Simulation summary

- monoclinic Ag3Al2Te4I (Cm): r2SCANh cell volume per atom 31.9 A^3/atom
- cubic Cs2NaAlF6 (Fm-3m): HSE06 cell volume per atom 16.2 A^3/atom; vs experimental value: Cs2NaAlF6 (R-3m): volume 16.46 Å³/atom (diffraction)
- tetragonal OsHg (P4/mmm): r²SCAN cell volume per atom 17.4 A^3/atom
- vacancy-ordered double perovskite rubidium hexabromostannate(IV) (Fm-3m): vdW-DF3-opt2 cell volume per atom 32.9 A^3/atom
- CsCo4S4 (Cmmm): r²SCAN cell volume per atom 23.1 A^3/atom
- tetragonal Ca2Bi (I4/mmm): r²SCAN cell volume per atom 33.1 A^3/atom; vs experimental value: volume 30.71 Å³/atom (diffraction)
- LiSr2Mn2Sb4 (P4mm): r²SCAN cell volume per atom 26.4 A^3/atom
- tetragonal copper iron diselenide (P-42m): GGA-PBE cell volume per atom 21.4 A^3/atom; vs experimental value: CuFeSe2 (P-42c): volume 21.12 Å³/atom (diffraction)
- orthorhombic LiAu2 (Pnma): r²SCAN cell volume per atom 16.4 A^3/atom
- NaCuZrS3 (Cmcm): r²SCAN cell volume per atom 19.6 A^3/atom
- Ca9Ag5Si4 (P4/mmm): r²SCAN cell volume per atom 28.5 A^3/atom
- cubic Ba2TiReO6 (Fm-3m): HSE06 cell volume per atom 12.8 A^3/atom
- RhNbO4 (I41md): r²SCAN cell volume per atom 11.2 A^3/atom
- hexagonal La2MnI (P-6m2): GGA-PBE cell volume per atom 31.6 A^3/atom
- tetragonal MgTa3C4 (I4/mmm): GGA-PBEsol cell volume per atom 10.9 A^3/atom
- orthorhombic RbCu2I3 (Cmcm): rev-vdW-DF2 cell volume per atom 33.8 A^3/atom